{"compound": "tetragonal strontium titanium oxide", "method": "rigid-ion Morse (force field)", "remark": "doubtful", "atomic volume [Å³/atom]": 12.1, "measured": "volume = 11.84 Å³/atom (diffraction)"}
{"compound": "fcc iridium", "system": "biaxially strained by -0.75% in the (111) plane", "method": "MEAM (force field)", "strain energy [meV atom⁻¹]": 4.218, "mean biaxial stress (tension positive) [GPa]": -6.494}
{"compound": "Pt₃Se₅Te", "space_group": "P3m1, #156", "method": "optB86b-vdW", "atomic volume [Å³/atom]": 21.2}
{"compound": "Ag₄InMg₃", "space_group": "R3̄m, #166", "system": "biaxially strained by +0.5% in the (0001) plane", "method": "SevenNet-l3i5 (machine-learned potential)", "atomic volume [Å³/atom]": 19.1}
{"compound": "KNbO3", "space_group": "Pm-3m", "system": "+3% biaxial strain in the (001) plane, other dimensions held", "method": "HSE06", "theoretical electronic band gap [eV]": 2.52}
{"compound": "molybdenum(IV) selenide", "system": "two-dimensional structure", "method": "r2SCAN", "direction-averaged hole mass m_h (harmonic mean) [m_e]": 0.591}
{"compound": "NbZr2O6", "space_group": "I4/mmm", "method": "PBEsol", "atomic volume [Å³/atom]": 10.6}
{"compound": "InGaP2", "space_group": "Pmmn", "method": "PBE", "remark": "doubtful: it includes the strain energy of another functional's geometry", "formation energy from the elements [eV per atom]": 0.01}
{"compound": "MoTiNiAl6", "space_group": "P2", "system": "at 7.5 GPa", "method": "CHGNet 0.3.0 (machine-learned potential)", "atomic volume [Å³/atom]": 14.3}
{"compound": "C₃Hf₃Mo₂N₃W", "space_group": "P31m, #157", "system": "biaxially strained by +2% in the (0001) plane", "method": "PBEsol", "(0001) out-of-plane strain [%]": -0.576}
{"compound": "BiLi₂NbSe₆", "space_group": "P4/m, #83", "system": "under an applied pressure of 2 GPa", "method": "PBEsol", "atomic volume [Å³/atom]": 24.5}
{"compound": "TiTaCo2Si2", "space_group": "Pmn21", "system": "+1% uniaxial strain along [001]", "method": "PBEsol", "atomic volume [Å³/atom]": 12.8}
{"compound": "hexagonal lithium iodate", "system": "biaxially strained by -1% in the (0001) plane", "method": "PBE", "atomic volume [Å³/atom]": 13.7, "measured": "unstrained LiIO3 (P63): volume = 13.44 Å³/atom (diffraction)"}
{"compound": "rhombohedral neodymium oxide fluoride", "space_group": "R3̄m, #166", "system": "biaxially strained by -4.5% in the (0001) plane", "method": "PBEsol", "maximum local spin moment [μB]": 2.826, "strain energy [meV atom⁻¹]": 44.34, "mean biaxial stress (tension positive) [GPa]": -11.14}
{"compound": "Co₃Cu₃Ni₂", "space_group": "P6̄m2, #187", "method": "PBE", "atomic volume [Å³/atom]": 12.3}
{"compound": "wurtzite mercuric telluride", "system": "biaxially strained by -1.5% in the (112̄0) plane", "method": "Stillinger-Weber (force field)", "atomic volume [Å³/atom]": 33.2, "measured": "unstrained HgTe (F-43m): volume = 33.70 Å³/atom (diffraction)"}
{"compound": "SSnTe", "space_group": "P3m1, #156", "method": "r²SCAN+rVV10", "density of states within about 0.4 eV of the Fermi energy [states/eV per atom]": 0.318}
{"compound": "AlB₃P₂Sb₂", "space_group": "Amm2, #38", "system": "+1.8% shear deformation between [100] and [010]", "method": "r2SCAN", "average distance from each atom to its closest neighbor [Å]": 2.131, "shortest center-to-vertex distance in the Al coordination polyhedron [Å]": 2.301, "longest Al–neighbour distance in the first coordination sphere [Å]": 2.515}
{"compound": "Mo₃S₈V", "space_group": "Imm2, #44", "system": "+3% shear deformation between [100] and [001]", "method": "r²SCAN+D3(BJ)", "density of states within about 0.4 eV of the Fermi energy [states/eV per atom]": 0.227, "strain energy [meV atom⁻¹]": 4.111, "σ_shear [GPa]": 2.493}
{"compound": "Pb₃SSn₃Te₅", "space_group": "Pmmm, #47", "system": "[001] axis strained by +1.5%, remaining dimensions unchanged", "method": "PET-OMAD-S (machine-learned potential)", "strain energy [meV atom⁻¹]": 1.557, "longitudinal stress in uniaxial tension (+) or compression (−) [GPa]": 1.043}
{"compound": "Se₈Sn₃Ti", "space_group": "P2/m, #10", "system": "biaxially strained by +0.75% in the (100) plane", "method": "vdW-DF2", "remark": "doubtful: it relaxed to a cell whose proportions differ from the given one's by over 8%", "atomic volume [Å³/atom]": 28.8}
{"compound": "CN₃Nb₂Ta₂", "space_group": "P4/mmm, #123", "system": "under an applied pressure of 4 GPa", "method": "r2SCAN", "density of states within about 0.2 eV of the Fermi energy [states/eV per atom]": 0.447}
{"compound": "InAl2P3", "space_group": "Imm2", "method": "PBE", "ρ_calc [g cm⁻³]": 3.215, "average distance from each atom to its closest neighbor [Å]": 2.408, "a-axis lattice constant [Å]": 3.992, "lattice constant b [Å]": 11.98, "c [Å]": 5.653, "mean distance between the phosphorus site and the 4 closest atoms [Å]": 2.449}
{"compound": "SSe₃W₂", "system": "two-dimensional structure, under an in-plane biaxial strain of +1%", "method": "PBEsol", "theoretical electronic band gap [eV]": 0.00}